Calculated properties

- Nb2CN [No. 166], +0.5% (10-10) biaxial strain: DFT-PBEsol atomic volume 10.9 A^3/atom
- cubic CsO4Cl [No. 216]: HSE06@PBE calculated lowest direct band-gap energy E_dir 7.222 eV
- TiTaRuCo5 [No. 25], +2% (100) biaxial strain, out-of-plane dimension fixed: DFT (r2SCAN) density of states within about 0.2 eV of the Fermi energy 1.003 states/eV per atom, total energy per atom referenced to zero strain 15.69 meV/atom, avg. in-plane stress (+ = tension) 10.41 GPa
- PbGeC2 [No. 115]: PBE+D3 lowest optical phonon frequency at Γ (imaginary shown as negative) 140.4 1/cm
- ScGa2Al2N5 [No. 12]: PET-OMat-S (machine-learned potential) lowest optical phonon frequency at Γ (imaginary shown as negative) 150.6 1/cm
- MnFe4Pt2Ni3 [No. 6], +1% strain applied along the [010] axis: DFT-PBE longest Ni bond length in the first coordination shell 2.696 angstrom, average transverse strain -0.270 %
- CoPd [No. 166], +2% strain applied along the [0001] axis: DFT-PBEsol density of states within about 0.2 eV of the Fermi energy 1.103 states/eV per atom, Fermi velocity averaged over the Fermi surface 3.570 10⁵ m/s, spin polarization ratio near the Fermi energy -72.29 %, maximum local spin moment 1.891 μB, total energy per atom referenced to zero strain 4.958 meV/atom, uniaxial stress σ (positive in tension) 6.304 GPa [experiment: unstrained CoPd (alloy, Fm-3m): ordered moment = 2 μB (for Co, neutron diffuse scattering)]
- InGaSe2 [No. 156], -3% strain applied along the [11-20] axis: r2SCAN+rVV10 conduction-band effective mass 0.12 m₀
- Eu6AgIn [No. 187]: DFT-PBEsol ΔHf -0.20 eV per atom
- LiNiP2O7 [No. 5], -0.8% (100) biaxial strain: DFT-PBEsol atomic volume 9.9 A^3/atom
- Ga8SnGeO16 [No. 2], -1% (010) biaxial strain: GFN1-xTB (tight binding) atomic volume 11.4 A^3/atom
- LaScB2S6 [No. 148]: SCAN (remark: doubtful: it includes the strain energy of another functional's geometry) ΔHf -1.38 eV per atom
- EuAgAs [P63/mmc]: DFT-PBE net spin moment 2.33 Bohr magnetons per atom [experiment: saturation moment per atom = 2.25 μB (single crystal, in a saturating field, along c, 2 K, dc magnetization at 9 T)]
- Sr2TiCrO6 [No. 123], -0.75% (001) biaxial strain: PET-OMat-S (machine-learned potential) total energy per atom referenced to zero strain 1.135 meV/atom, avg. in-plane stress (+ = tension) -2.095 GPa
- BeCd3O4 [No. 8]: DFT-PBE ΔHf -1.27 eV per atom
- ZrS2, sheet, +1.5% uniaxial strain along a shortest lattice vector, other dimensions held: hybrid DFT (HSE06) EA 5.07 eV
- TiSi6C7 [No. 160], -0.75% (0001) biaxial strain: GFN1-xTB (tight binding) conduction-band effective mass 1.71 m₀
- pyrite-type CdO2: HSE06@PBE calculated lowest direct band-gap energy E_dir 3.084 eV
- In2GaAsSb2 [Imm2], +1.5% uniaxial strain along [010]: DFT-PBE total energy per atom referenced to zero strain 1.394 meV/atom, uniaxial stress σ (positive in tension) 0.946 GPa
- LaScFe2O6 [No. 155]: PET-OMat-S (machine-learned potential) (remark: without LO-TO splitting) highest-frequency Γ mode without LO–TO splitting 664 1/cm
- HfTiBr5Cl3 [P1], +3% biaxial strain in the (001) plane, other dimensions held: PBE+D3(BJ) (remark: doubtful) conduction-band effective mass 4.09 m₀
- Co4B3 [No. 15], at p = 5 GPa: DFT-PBEsol atomic volume 7.9 A^3/atom
- GaAl3N4 [No. 215], strained +5.4% in shear between [001] and [110]: WC calculated E_gap 3.03 eV [experiment: GaAl3N4 (alloy, P63mc): band gap = 5.2 eV (film, doped, 295 K, photoluminescence)]
- K3TaNb2O9 [No. 65], -0.5% strain applied along the [010] axis: PET-OMat-S+D3(BJ) (machine-learned potential) total energy per atom referenced to zero strain 0.260 meV/atom, uniaxial stress σ (positive in tension) -1.289 GPa